Computed values

Crystal; Space group; Case; Theory; Remark; Result; observed
Sr4Sn2Bi5; P-1, #2; neutral Bi-site vacancy (V(Bi)) (site 3 of 3), 33 atoms/cell; r2SCAN; -; "mean outward relaxation of the nearest neighbours around the defect -0.041 angstrom; greatest distance moved by any host atom 0.587 angstrom"; -
Zn4InGaMg2; P-1; -; r2SCAN; -; cell volume per atom 18 A^3/atom; -
KBiS2; P-3m1; (10-10) surface, 14.0 Å film; TPSS; doubtful: it includes the strain energy of another functional's geometry; γ_surf 0.3 J/m2; -
titanite-type CaGe2O5; C2/c, #15; Ir dopant on a Ca site (Ir(Ca)), 1/4 substitution; HSE06; -; substitution energy E_sub 8.6 eV; -
Sr5Se4Te (1 0 0); I4/m, #87; t_film = 5.0 Å; r2SCAN; -; ionization potential 4.7 eV; -
InGa5N3As3; P3m1, #156; C dopant on a N site (C(N)) (site 1 of 3), 1/12 substitution; r2SCAN+rVV10; doubtful: the moment doesn't fit the electron count, so bands are partly filled on this k-mesh; computed energy separation between the highest filled and lowest empty states 0.000 eV; -
MgHg4Te5 (0 1 0); R3m, #160; t_film = 4.6 Å; HSE06; -; computed Eg (direct) 2.192 eV; -
CaSn2S3; I4/mmm; (110) surface, 5.7 Å film; r2SCAN+SOC; -; ionization potential 4.4 eV; -
BaCaPtAl; R3m, #160; -; r2SCAN; -; electronic DOS in a window of about ±0.4 eV centered on the Fermi energy 0.863 states/eV per atom; -
VAu3 (0001); P63/mmc, #194; t_film = 9.2 Å; PBEsol; not the ground state; magnetization M 0.7 μ_B/atom; -
PdAuSnSb; P3m1; -; OFR2; doubtful: it includes the strain energy of another functional's geometry; E_f -0.3 eV/atom; -
La2MnAuN; P4/mmm, #123; -; PBEsol; -; "elastic modulus C13 54.12 GPa; elastic modulus C33 290.3 GPa; elastic modulus C44 27.33 GPa; largest on-site spin moment 0.585 Bohr magnetons; νH 0.325"; -
Nb2Ru3Sn2; R3m, #160; neutral Sn-site vacancy (V(Sn)) (13-fold site), 28 atoms/cell; r2SCAN; -; "mean outward relaxation of the nearest neighbours around the defect -0.066 angstrom; greatest distance moved by any host atom 0.182 angstrom"; -
CaBe2Ge2-type CeNi2As2 (1 0 0); -; t_film = 8.3 Å; HSE06; doubtful: it includes the strain energy of another functional's geometry; γ_surf 1.1 J/m2; -
CuBS2; I-42d, #122; Pd dopant on a Cu site (Pd(Cu)), 1/8 substitution; HSE06; doubtful; computed maximum bandgap in the neighbourhood of the Fermi energy 1.202 eV; undoped CuBS2 (I-42d): band gap = 3.61 eV (powder, UV-Vis diffuse reflectance)
C15 TaV2; -; Mg dopant on a Ta site (Mg(Ta)), 1/8 substitution; PBEsol; -; electronic DOS in a window of about ±0.4 eV centered on the Fermi energy 1.190 states/eV per atom; -